[DFT-PBE] M'-LuTaO4 in P2/c: computed smallest direct gap = 4.357 eV
[DFT-PBE] LaZnSbS in P4/nmm: density of states within about 0.2 eV of the Fermi level = 0.127 states/eV per atom
[DFT-PBE] YScSi2O7 in C2/m, ordered, space group C2, 67% unlike pairs (remark: doubtful): hole mass (harmonic mean over directions) = 2.395 m_e
[DFT-PBEsol] cubic BaZrO3, P = 6 GPa: computed smallest direct gap = 3.352 eV [observed: BaZrO3 (cubic perovskite, Pm-3m) at ambient pressure: smallest direct gap = 5.3 eV (Gamma-Gamma)]
[MACE-MPA-0+D3(BJ) (machine-learned potential)] HfPtSe4 in P2/m: shear modulus (Hill average) = 17.60 GPa, Young's modulus (Hill average) = 46.38 GPa, Poisson's ratio (Hill average) = 0.317
[DFT (LDA)] In2Si2O7 in C2/m: lattice constant a = 6.567 Å, lattice constant b = 8.560 Å, lattice constant c = 4.704 Å, density = 5.119 g/cm³, mean distance to the nearest neighbour = 1.716 Å, β of the conventional cell = 102.6 ° [observed: a = 6.626, b = 8.604, c = 4.707 Å (single crystal, 300 K, single-crystal X-ray diffraction, on the paper's own axes), density = 5112 kg/m³]
[MACE-MPA-0 (machine-learned potential)] NbSiC2 in P3m1 (remark: without LO-TO splitting): top optical phonon = 699 cm⁻¹
[r2SCAN+D3(BJ)] Al3As2Sb in I-4m2, -1.5% uniaxial strain along [001]: hole mass (harmonic mean over directions) = 0.244 m_e